Simulation summary

Q: What does LDA give for SrZn₂GeP in I4mm?
A: The volume per atom is 19.5 Å3/atom.

Q: What does PBEsol give for Sr₂Ir₂AlSi in P4mm (-1.5% biaxial strain in the (001) plane)?
A: The volume per atom is 22.6 Å3/atom.

Q: What does r2SCAN give for V6SiAs in Pm-3?
A: The volume per atom is 12.9 Å3/atom.

Q: What does vdW-DF3-opt2 give for 4H-ZnS (-2.4% uniaxial strain along [11-20])?
A: The volume per atom is 19.4 Å3/atom.
Experimentally, unstrained ZnS (4-layer polytype, P63mc) has a volume of 19.81 Å³/atom (diffraction).